## Cr3CoS4Br4, 2D sheet
DFT (PBEsol) results
maximum local spin moment: 2.652 μB

## SrNi2As2 (space group I4/mmm), at 1.5 GPa
DFT (PBEsol) results
calculated energy band gap: 0.00 eV
lab value: SrNi2As2 (I4/mmm) at ambient pressure: band gap 0 eV (a metal, no gap)

## ScSn2TaO6 (space group Amm2)
r2SCAN meta-GGA results
volume: 13.9 A^3/atom

## PbZnSe2 (space group P63mc)
DFT (PBEsol) results
formation enthalpy: -0.43 eV atom⁻¹

## ε-Fe
PET-OMat-S (machine-learned potential) results
C44: 107.8 GPa
Hill-averaged Poisson ratio: 0.239
isotropic aggregate V_P: 6.460 km/s
polycrystalline shear wave velocity: 3.784 km/s
θ_D^el: 575.8 K
lab value: Fe (Im-3m): longitudinal speed of sound 5.85 km/s (polycrystal, 293 K); Fe (cubic): transverse speed of sound 3.23 km/s (0 K); Fe (α, Im-3m): Poisson's ratio 0.28 (293 K); Fe (α, bcc, Im-3m): Debye temperature 467 K

## BAs (space group Fmm2)
HSE03 results
calculated smallest valence-to-conduction band gap at the same k-point: 0.952 eV
lab value: BAs (F-43m): smallest direct gap 4.12 eV (298 K, ellipsometry)

## LuGaO3 (space group C2/m)
r2SCAN meta-GGA results
remark: doubtful: it includes the strain energy of another functional's geometry
formation enthalpy: -2.96 eV atom⁻¹

## SrHgPBr (space group Pmm2), +1% uniaxial deformation along [010]
revPBE+D3(BJ) results
elastic strain energy: 0.404 meV/atom
uniaxial stress σ (positive in tension): 0.455 GPa

## ScInN2 (space group R-3m), -1.6% biaxial strain in the (0001) plane
PW91 results
elastic strain energy: 8.380 meV/atom
average of the two in-plane principal stresses (tension taken as positive): -6.994 GPa

## La2AuGe3Si3 (space group Amm2)
revPBE results
formation enthalpy: -0.36 eV atom⁻¹

## cubic BaSnO3 (space group Pm-3m), -1% uniaxial deformation along [001]
DFT (PBEsol) results
elastic strain energy: 1.205 meV/atom
uniaxial stress σ (positive in tension): -2.567 GPa

## Cs2TlBiBr6 (space group P4/mmm), P4/mmm chemical order, 33% hetero-pairs
PBE+D3(BJ) results
remark: doubtful
electronic density of states near the Fermi level (within about 0.4 eV): 0.172 states/eV per atom